formula & symmetry & case & method & remark & result & measured \\
\hline
HfThCl$_8$ & #119 & (110) in-plane biaxial strain of +1% & HSE06 & - & theoretical smallest direct gap 4.713 eV & - \\
CsCl-type RhHf & - & - & HSE12s & - & volume per atom 17.2 Å^3/atom & volume 16.80 Å³/atom (diffraction) \\
Fr$_2$TlInBr$_6$ & #225 & - & PBEsol & without LO-TO splitting & ω$_{max}$(Γ) 167 cm-1 & - \\
TiRhCuGa & #216 & - & PET-OMat-S (machine-learned potential) & - & volume per atom 14.1 Å^3/atom & - \\
Ba$_2$CaRuS$_6$ & #87 & - & mBEEF & - & formation enthalpy -1.34 eV per atom & - \\
lithium zinc phosphide (LiZnP) & #129 & - & PET-OMat-S (machine-learned potential) & - & volume per atom 16.2 Å^3/atom & LiZnP (F-43m): volume 16.08 Å³/atom (diffraction) \\
VRh$_2$Ir & #40 & - & PET-OMat-S (machine-learned potential) & without LO-TO splitting & ω$_{max}$(Γ) 256 cm-1 & - \\
Ti$_3$WPd$_2$ & #65 & at 4.5 GPa & r2SCAN & - & distance from palladium to the furthest atom in its first coordination sphere 3.193 Å; volume change -2.384 % & - \\
Ca$_4$N$_2$ClI & #187 & uniaxial [11$\bar{2}$0] strain of -2% & PET-OMat-S (machine-learned potential) & - & lowest optical-branch frequency at the BZ center (negative for an imaginary mode) 59.55 cm-1 & - \\
NbPt & #38 & +1% axial strain along [001] at fixed cross-section & r2SCAN & - & average nearest-neighbor distance 2.723 Å; minimum first-shell coordination distance d$_{min}$ of Nb 2.692 Å; distance from niobium to the furthest atom in its first coordination sphere 3.099 Å & - \\
ordered Mg$_{0.4}$Zn$_{0.6}$O & #8 & - & HSE06 & - & lowest optical-branch frequency at the BZ center (negative for an imaginary mode) 114.1 cm-1 & - \\
MgAl$_2$F$_8$ & #12 & - & PET-MAD-S 1.6+D3(BJ) (machine-learned potential) & - & volume per atom 13.6 Å^3/atom & - \\
ferroelectric lithium niobate & #161 & (0001) in-plane biaxial strain of -1% & GLLB-SC & - & theoretical band gap 6.10 eV & unstrained LiNbO3 (R3c): optical gap 3.8 eV (optical absorption) \\
Cu3Sn4 & C2/m & - & SG4 & - & volume per atom 19.2 Å^3/atom & - \\
ordered MgTe$_{0.75}$Se$_{0.25}$ & #221 & - & PET-MAD-S 1.6 (machine-learned potential) & doubtful: the cell and its end members may not have kept one structure & formation energy referenced to the Fm$\bar{3}$m phases of MgSe and MgTe 42.03 meV atom⁻¹ & - \\
NbRu$_2$Al & #225 & - & SevenNet-0 (machine-learned potential) & - & lowest optical-branch frequency at the BZ center (negative for an imaginary mode) 28.17 cm-1 & - \\